With TPSSh, we obtain for ZnMg5Se3Te3 (space group P3m1) (+1.5% equibiaxial strain in (11-20)) a computed VBM–CBM gap of 2.33 eV.
With hybrid DFT (HSE06), we obtain for ZrSrN2 (space group I-42d) (3 GPa) a computed VBM–CBM gap of 3.29 eV.
Calculations on Zr2N2O (space group I4/mmm) (+3% biaxial strain in the (100) plane, other dimensions held) with hybrid DFT (HSE06) yield a computed VBM–CBM gap of 2.77 eV.
With HISS+SOC, we obtain for In2Au (space group Fm-3m) (-1.5% equibiaxial strain in (110)) a computed VBM–CBM gap of 0.00 eV. When unstrained In2Au (Fm-3m) is measured, the band gap is 0 eV (a metal, no gap).
With DFT (r2SCAN), we obtain for In3PAs2 (space group I-4m2) a computed VBM–CBM gap of 0.37 eV. In the lab, In3PAs2 (alloy, F-43m) shows a band gap of 0.7 eV (0 K, transmission edge and photoluminescence).
Calculations on Cd4Mg2Se5S (space group P1) with hybrid DFT (HSE06) yield a computed VBM–CBM gap of 2.16 eV.
With TM, we obtain for IrV5 (space group Cmmm) (+3% equibiaxial strain in (100)) a computed VBM–CBM gap of 0.00 eV.
Calculations on CuLa3SiS7 (space group P6_3) with hybrid DFT (HSE06) yield a computed VBM–CBM gap of 2.68 eV.
With DFT-PBEsol, we obtain for Au2V (space group Cmcm) (-3% uniaxial strain parallel to [100]) a computed VBM–CBM gap of 0.00 eV.
With GW (G₀W₀@r2SCAN), we obtain for C4H12Br4FeP (space group F-43m) (0.5 GPa) a computed VBM–CBM gap of 4.36 eV.
With revPBE0, we obtain for Mn2Al2BaO8 (space group P-3) a computed VBM–CBM gap of 3.24 eV.
With LMBJ, we obtain for BiLuSr2O6 (space group C2/m) (+1.6% equibiaxial strain in (010)) a computed VBM–CBM gap of 3.12 eV.